- titanium dioxide (TiO₂) (P4₂/nmc), with the lattice vectors of HfO₂: GGA-PBEsol effective mass of electrons 0.68 m0; vs measured: unstrained TiO2 (anatase, I41/amd): electron mass 1 m_e (smallest effective mass, slightly oxygen-deficient)
- rhombohedral perovskite lanthanum chromite: GGA-PBEsol magnetic moment 0.00 μ_B/atom
- indium antimonide (InSb): LAK volume 37.6 Å³ per atom; vs measured: volume 34.12 Å³/atom (diffraction)
- chromium iron chloride (CrFeCl₄) (Cm), (001) biaxial strain, ε = -1.2%: rev-vdW-DF2 magnetic moment 1.31 μ_B/atom
- gold bismuth fluoride (AuBiF₄) (Cmmm): vdW-DF-cx (remark: doubtful: it includes the strain energy of another functional's geometry) E_f -1.51 eV/atom
- hafnium titanium tungsten silicide (HfTiW₂Si₄) (Pmm2): SCAN calculated bandgap energy 0.00 eV
- calcium titanate (CaTiO₃) (Amm2): HSE06 calculated bandgap energy 3.76 eV; vs measured: CaTiO3 (perovskite, Pnma): band gap 3.5 eV (approximate)
- Cd₆SeTe₅ (P31m), (0001) biaxial strain, ε = +2.4%: PBE+D3 directionally averaged hole effective mass (harmonic mean) 0.140 m0
- 3C-silicon carbide: r²SCAN elastic modulus C44 263.2 GPa, Poisson's ratio (Hill) 0.154, estimated Vickers hardness (empirical correlation) 30.89 GPa, longitudinal wave speed cL in a polycrystal 12.45 km s⁻¹, polycrystalline transverse sound velocity 7.965 km s⁻¹, ΘD (elastic) 1196 K; vs measured: C44 256 GPa (cubic), Poisson's ratio 0.192 (β, ZnS type), Vickers hardness 2500 kgf/mm², or 24.52 GPa (β, pressureless-sintered dense commercial ceramic), longitudinal speed of sound 11.2 km/s (cubic), Debye temperature 1200 K (3C); SiC (phase not stated): transverse speed of sound 7.52 km/s (ceramic, 293 K, sintered)
- CGd₃Sb (Pm-3m), +6.75% [110]/[001] shear strain: LDA (VWN) largest on-site spin moment 6.945 Bohr magnetons
- AsGaInP (P3m1): PET-MAD-S 1.6 (machine-learned potential) E_f -0.36 eV/atom
- W2VN3 (C2/m): SevenNet-0 (machine-learned potential) (remark: doubtful: it relaxed to a cell whose proportions differ from the given one's by over 8%) E_f -0.37 eV/atom